Computed values

hexagonal MoSSe (space group P-6m2) (at a (0001) biaxial strain of +2%) was studied in HSE06 (remark: doubtful: the step to a band edge, which was taken from another method's bands, may not hold here), where its calculated widest gap in the density of states around E_F equals 0.924 eV and its calculated HOMO-LUMO energy gap ΔE_HL equals 0.924 eV. In the lab, MoSSe (Janus 1H monolayer, P3m1) shows an optical gap of 1.75 eV (monolayer, 77 K, photoluminescence).

Within PBEsol, a sheet of MgMnZn2Cl8 is found to have a net spin moment of 0.42 μ_B/atom.